Computed values

crystal	space group	system	observed	method	remark	result
monoclinic Zr6ScGa2C3	#12	-	-	BEEF-vdW	-	electronic density of states near the Fermi level (within about 0.4 eV) 0.823 states/eV per atom
orthorhombic SrCa2SSe2	#71	(001) in-plane biaxial strain of -1.2%	-	PET-MAD-S 1.6 (machine-learned potential)	without LO-TO splitting	highest Γ-point phonon frequency 236 cm^-1
orthorhombic MnCoRuSn	#47	-	-	PBEsol	-	electronic density of states near the Fermi level (within about 0.2 eV) 0.578 states/eV per atom; avg. Fermi velocity vF 2.076 10⁵ m/s; spin polarisation of the electronic states near the Fermi level 75.02 %; Hill shear modulus 89.89 GPa; VRH-averaged elastic modulus E 234.8 GPa; largest local magnetic moment (spin contribution) 3.300 μ_B
cubic Ba3InO	#221	-	-	rMS-RPBEl	-	electronic density of states near the Fermi level (within about 0.2 eV) 0.975 states/eV per atom
monoclinic Zr6Al2GaC3	#12	(001) in-plane biaxial strain of -2%	-	PBEsol	-	volume 16.3 A^3/atom
chalcopyrite AuInTe2	-	-	-	PBEsol+SOC	without LO-TO splitting	highest Γ-point phonon frequency 164 cm^-1
BSi2P	I-42d	-	-	HLE17	-	hole effective mass (harmonic mean over directions) 0.323 mₑ
orthorhombic AgAuSn8	#21	-	-	r2SCAN+SOC	-	formation energy 0.09 eV atom⁻¹
TaPtSe3Te	Cm	-2.4% biaxial strain in the (100) plane	-	rVV10	doubtful: the average over energy may be far from the value at the Fermi level itself, and can even change the other way	electronic density of states near the Fermi level (within about 0.2 eV) 0.588 states/eV per atom
rhombohedral As3AlN4	#160	-	-	HSE06	-	calculated minimum direct band gap 0.890 eV
rhombohedral Ga3AlN3Sb	#160	-	-	PBEsol	doubtful: the cell is unstable against strain in DFT	C11 227.3 GPa; C12 94.76 GPa; C13 26.17 GPa; C33 44.10 GPa; C44 -41.85 GPa
tetragonal Mg2RhAu4	#139	-	-	HSEsol	-	volume 17.6 A^3/atom
rhombohedral K3LuBr6	#146	-	-	HSE06+BSE	doubtful	lowest direct exciton binding energy 1.810 eV; first bright exciton energy EX 4.180 eV; refractive index at λ = 589 nm from the Bethe–Salpeter equation 1.826
Heusler TiNi2Ga	Fm-3m	-	volume = 12.71 Å³/atom (diffraction)	r2SCAN	-	volume 12.4 A^3/atom
trigonal PdIn2SnBi	#156	-	-	optB88-vdW	-	volume 28.0 A^3/atom
orthorhombic MnIr2	#65	+3.6% uniaxial strain parallel to [010]	-	LDA	-	net magnetization 0.43 μB per atom
rhombohedral BAl6P6As	#160	-	-	r2SCAN	-	calculated band gap 0.95 eV
MgPb2S3	Immm	-	-	BLYP	-	formation energy -0.98 eV atom⁻¹
cubic ZrZnCuIn	#216	-	-	PBEsol	-	formation energy -0.17 eV atom⁻¹
tetragonal Sc2Y	#139	-	-	r2SCAN	-	formation energy 0.08 eV atom⁻¹
monoclinic InMoO4F	#12	1.5 GPa	-	DD-RSH-CAM	-	calculated band gap 7.61 eV
rhombohedral CuCNTe	#160	-	-	PBEsol	-	hole effective mass (harmonic mean over directions) 0.316 mₑ; Hill shear modulus 14.12 GPa; VRH-averaged elastic modulus E 38.13 GPa; C11 51.96 GPa; C12 27.96 GPa
α-Ga2O3	-	-	Ga2O3 (C2/m): volume = 10.44 Å³/atom (273 K, diffraction)	GFN1-xTB (tight binding)	-	volume 10.4 A^3/atom
rhombohedral TiSiC2	#160	-1% uniaxial strain parallel to [0001]	-	sX-LDA	-	calculated band gap 1.82 eV
hexagonal RuGe	#191	using the FeGe cell parameters	unstrained RuGe (B20 cubic, P213): band gap = 0.15 eV (ceramic, electrical resistivity)	HISS	-	calculated band gap 0.00 eV
cubic Ba2ZnSeO6	#225	(001) in-plane biaxial strain of +1.2%	-	HSE06	-	volume 12.7 A^3/atom
orthorhombic Sc2TiN	#71	-	-	PBEsol	-	bulk elastic modulus 104 GPa
Zr3Ga	Pm-3n	-	-	r2SCAN	-	νH 0.274; longitudinal wave speed cL in a polycrystal 5.114 km/s; aggregate shear-wave velocity VS 2.854 km/s; θD^el 344.0 K
orthorhombic Ga6AlAsSb6	#44	-	-	PBEsol	without LO-TO splitting	highest Γ-point phonon frequency 321 cm^-1
Li4SrSb2	R-3m	-	-	r2SCAN	without LO-TO splitting	highest Γ-point phonon frequency 386 cm^-1
SrZnCdF6	P312	-1% biaxial strain in the (0001) plane	-	r2SCAN	-	εzz (z normal to the (0001) plane) 1.631 %
orthorhombic TiCrSn2O8	#71	-	-	optB88-vdW+U	-	largest local magnetic moment (spin contribution) 2.095 μ_B